DFT results

Ra2CaWO6 in Fm-3m by r2SCAN -> V/N 15.5 Å³/atom
Fe2PtCoNi5 in Cm by MACE-MPA-0 (machine-learned potential) -> V/N 11.8 Å³/atom
Pd4Cu3Ga2 in P-3m1 by PET-OMat-S (machine-learned potential) -> V/N 13.9 Å³/atom
SrCaCr2O8 in I-4m2 by PBEsol -> V/N 14.4 Å³/atom
Ag2ZnSi2 in C2/m by PET-OMAD-S (machine-learned potential) -> V/N 17.4 Å³/atom
Mn4Fe2Pd2Co3Ni in I4mm by r2SCAN -> V/N 12.9 Å³/atom
Pd4AlGaS6 in P1 by r2SCAN -> V/N 19.2 Å³/atom
VMoSi4 in Cmme by r2SCAN -> V/N 13.0 Å³/atom
TaNb3Co4P4 in Pm by PBEsol -> V/N 12.4 Å³/atom
SrYZn2Ga2 in P-3m1 by MACE-MPA-0 (machine-learned potential) -> V/N 22.7 Å³/atom
rhombohedral lanthanum gallate by r2SCAN -> V/N 11.8 Å³/atom; vs expt.: volume 11.91 Å³/atom (diffraction)
Ti2Mo2Rh in I4/mmm by PET-OMat-S (machine-learned potential) -> V/N 15.5 Å³/atom